Computed values

formula  space group  system  method  result  experiment
Al₂LuLaO₆  P4/mmm  under an applied pressure of 3 GPa  TPSS  theoretical smallest direct gap 3.739 eV  -
SrBiO3  P21/c  -  r²SCAN+D3(BJ)  theoretical smallest direct gap 1.586 eV  -
CdAl4SbAs3Se  Pm  +0.75% biaxial strain in the (100) plane  hybrid DFT (HSE06)  theoretical smallest direct gap 1.554 eV; hole mass (harmonic mean over directions) 0.302 m_e; energy relative to the unstrained cell 1.139 meV/atom; mean in-plane stress, positive in tension 1.032 GPa  -
ordered Ge₀.₅Sn₀.₂₅Si₀.₂₅O₂  Pmmm  -  DFT (r2SCAN)  theoretical smallest direct gap 2.348 eV  -
BiCsSSe  R3m  +1.6% equibiaxial strain in (0001)  DD-r²SCANH  theoretical smallest direct gap 2.401 eV  -
ordered Ga₀.₅Al₀.₅Se₀.₈₇₅S₀.₁₂₅  P3m1  +3% equibiaxial strain in (0001)  HSE06+D3  theoretical smallest direct gap 1.314 eV; energy relative to the unstrained cell 15.73 meV/atom; mean in-plane stress, positive in tension 3.203 GPa  -
zinc thiogallate  P3̄m1  under an applied pressure of 8 GPa  rev-vdW-DF2  theoretical smallest direct gap 0.950 eV  -
3R-MoS2  R3m  +4.5% shear strain between [11-20] and [0001]  r²SCAN+D3(BJ)  theoretical smallest direct gap 1.793 eV  -
magnesium metaborate  I4/m  -  hybrid DFT (HSE06)  theoretical smallest direct gap 6.713 eV  -
Cs2AlGaS4  C2  -  TASK  theoretical smallest direct gap 4.997 eV  -
Sn₂SrSe₃  Immm  under uniaxial strain of -2.4% in the [010] direction  HSE03  theoretical smallest direct gap 0.878 eV  -
C₈H₂₆Al₂N₄  P1̄  +1% equibiaxial strain in (001)  HSE06+D3  theoretical smallest direct gap 5.132 eV  -
mercurous sulfate  P2/c  +2.4% equibiaxial strain in (001)  HSE06@PBE  theoretical smallest direct gap 3.867 eV  -
ordered In₀.₅Ga₀.₅S₀.₅Te₀.₅  Ima2  -  rSCAN  theoretical smallest direct gap 0.653 eV  -
nitrogen  R3̄c  +1.2% shear deformation between [11̄00] and [112̄0]  evGW0@r²SCAN  theoretical smallest direct gap 14.28 eV  N2 (Pa-3): optical gap = 8.5 eV (film, 6 K, VUV absorption)
BaZrTi2O7  C2  -  DFT (PBEsol)  theoretical smallest direct gap 3.826 eV  -
1T-hafnium disulfide  -  -  CAM-B3LYP  theoretical smallest direct gap 5.524 eV  -
Ca₂Sr₂Sb₂Se  I4/mmm  -  hybrid DFT (HSE06)  theoretical smallest direct gap 1.586 eV; hole mass (harmonic mean over directions) 0.334 m_e  -
ordered Hf₀.₅Zr₀.₅SnS₄  C2/m  (001)-plane biaxial strain: +2.4%, cell clamped out of plane  GLLB-SC  theoretical smallest direct gap 1.095 eV  -
LiAg2PSe4  I-4  -  hybrid DFT (HSE06)  theoretical smallest direct gap 2.160 eV  -
stannite-type copper cadmium tin sulfide  -  under uniaxial strain of -0.5% in the [100] direction  hybrid DFT (HSE06)  theoretical smallest direct gap 1.245 eV; energy relative to the unstrained cell 0.084 meV/atom; uniaxial stress, positive in tension -0.217 GPa  unstrained Cu2CdSnS4 (tetragonal, I-42m): band gap = 1.4 eV
C₁₄H₁₂O₈S₄  P1̄  -  DD-r²SCANH  theoretical smallest direct gap 2.773 eV  -
CaGe2O5  P-1  at 12 GPa  hybrid DFT (HSE06)  theoretical smallest direct gap 5.357 eV  -
AlAsSSe₃  P1  constrained to the AlPSSe₃ lattice  hybrid DFT (HSE06)  theoretical smallest direct gap 2.082 eV  -